Simulation summary

According to HSE, CuNaCsSb (No. 57) has a calculated band gap of 1.58 eV.

At the GW (G0W0@HSE06) level, Sr$_{2}$BN$_{5}$ (No. 187) (start: HSE06) shows a calculated band gap of 4.52 eV.

According to HSE, Ag$_{2}$KSbS$_{4}$ (No. 121) has a calculated band gap of 1.28 eV.

At the r²SCAN level, thorium oxyfluoride (No. 6) shows a calculated band gap of 5.56 eV.

At the GGA-PBE level, Sc4ZrAlSi4 (Cmcm) shows a calculated band gap of 0.00 eV.

According to HSEsol, ZrAg$_{2}$Cs$_{2}$S$_{4}$ (No. 21) has a calculated band gap of 2.99 eV.

According to DD-r²SCANH with spin-orbit coupling, TeOBr$_{2}$Cl$_{2}$ (No. 1) has a calculated band gap of 3.40 eV.

At the r²SCANh level, Li2BaGeS4 (I-42m) shows a calculated band gap of 3.23 eV. As measured, it has a band gap of 3.66 eV (powder).

At the an optimally tuned hybrid with spin-orbit coupling level, AlAg$_{2}$BS$_{4}$ (No. 17) shows a calculated band gap of 3.48 eV.

According to G0W0 with spin-orbit coupling, bismuth telluroiodide (No. 12) has a calculated band gap of 1.07 eV. When BiTeI (trigonal layered ambient-pressure phase, P3m1) is measured, the band gap is 0.38 eV.

At the r²SCAN+U level, Ra2FeRuO6 (R3m) shows a calculated band gap of 1.09 eV.

At the HSE level, La$_{2}$GeBr$_{2}$ (No. 166) shows a calculated band gap of 0.76 eV.

At the HSE level, IrAsP (No. 14) shows a calculated band gap of 1.32 eV.

According to r²SCAN, GaIrLa (No. 189) (treated as non-magnetic) has a calculated band gap of 0.00 eV.

At the HSE level, HgPbF$_{8}$ (No. 12) shows a calculated band gap of 1.98 eV.

At the r²SCAN level, ThPdSn (Pnma) (no spin) shows a calculated band gap of 0.00 eV.

According to GGA-PBE, Mg10Si2Sb2Te3 (C2) has a calculated band gap of 1.13 eV.

According to HSEsol, Ag$_{3}$K$_{3}$P$_{2}$ (No. 166) has a calculated band gap of 1.75 eV.

At the r²SCAN+U+rVV10 level, NaFeCl4 (P212121) shows a calculated band gap of 2.76 eV.

According to r²SCAN, PdCs$_{2}$I$_{6}$ (No. 225) has a calculated band gap of 0.18 eV.

According to r²SCAN, CsAu2As (R-3m) has a calculated band gap of 1.61 eV.

At the r²SCAN+U level, FeLi$_{3}$O$_{4}$ (No. 65) shows a calculated band gap of 0.00 eV.

At the r²SCAN level, SnHfLi (No. 194) shows a calculated band gap of 0.00 eV.

According to r²SCAN, CsPt3Pb (Cmcm) (no spin) has a calculated band gap of 0.00 eV.